Calculated properties

* NiPtRu2Si8 (R3m): SevenNet-l3i5 (machine-learned potential) K0 157 GPa
* diamond cubic Si (Fd-3m): GFN1-xTB (tight binding) vL (polycrystal) 8.319 km s⁻¹, polycrystalline transverse sound velocity 4.712 km s⁻¹, elastic-constant Debye temperature TD 556.9 K [expt.: longitudinal speed of sound 8.95 km/s (298 K, isotropic average from elastic moduli), transverse speed of sound 5.35 km/s (298 K, isotropic average from elastic moduli), Debye temperature 645 K (single crystal, 280 K)]
* AgLi3H8N4 (I-4), +3% biaxial strain in the (001) plane: AM05 mh* (harmonic average over directions) 2.529 mₑ, strain-induced change in total energy 2.026 meV/atom, mean in-plane stress (negative in compression) 1.150 GPa
* LuLaF6 (P2/m), lattice parameters set to YLuF6 values: GGA-PBEsol lowest zone-center optical phonon frequency (negative if imaginary) -147.9 cm-1
* marcasite-type osmium diantimonide: optB88-vdW (remark: without LO-TO splitting) ω_max(Γ) 219 cm-1
* SnCuNi2 (P4/mmm), P4/mmm-ordered, unlike-pair fraction 67%: GGA-PBE mean atomic volume 13.6 Å³ per atom [expt.: SnCuNi2 (Fm-3m): volume 13.05 Å³/atom (diffraction)]
* Ta2LiCsO6 (Pmm2): GGA-PBE average electron effective mass 0.64 mₑ
* Co3Au (Pm-3m): GGA-PBEsol net magnetization 1.32 μ_B/atom